When Zn2Ge2AsP3 (C2) is calculated with r2SCANh, the heat of formation is -0.28 eV atom⁻¹.
When the Sr-Tl compound Sr5Tl3 (I4/mcm) is calculated with r2SCAN, the heat of formation is -0.42 eV atom⁻¹.
We ran r2SCAN on La2Sb (I4/mmm) and found that its heat of formation is -1.08 eV atom⁻¹. In experiments on La2Sb (I4/mmm), the formation enthalpy is -293.8 kJ/mol (300 K, direct-reaction isoperibol calorimetry).
When CaSrNaSi4O10F (P-1) is calculated with r2SCAN, the heat of formation is -3.15 eV atom⁻¹.
When iron cobalt arsenide (Fe7Co24As) (Pm-3m) is calculated with r2SCAN, the heat of formation is 0.01 eV atom⁻¹.
We ran r2SCAN+rVV10 on α-GeTe (R3m) (spin polarisation off) and found that its heat of formation is -0.04 eV atom⁻¹. As measured, GeTe (R3m) has a formation enthalpy of -33.4 kJ/mol (298 K).
When cobalt boride (Co5B16) (Pmma) is calculated with r2SCAN, the heat of formation is -0.11 eV atom⁻¹.
When ZrCoP (Pnma) is calculated with r2SCAN, the heat of formation is -1.14 eV atom⁻¹.
When the Nb-Ir-Ga compound Nb6IrGa (Pm-3) is calculated with r2SCAN, the heat of formation is -0.38 eV atom⁻¹.
When CrSe7F48 (R-3) is calculated with HSE06+D3, the heat of formation is -1.71 eV atom⁻¹.
We ran r2SCAN+rVV10 on magnesium titanium nitride (Mg4TiN4) (P-1) and found that its heat of formation is -1.22 eV atom⁻¹.
We ran r2SCAN on gadolinium tantalum oxide (GdTa3O9) (Pnma) and found that its heat of formation is -3.28 eV atom⁻¹.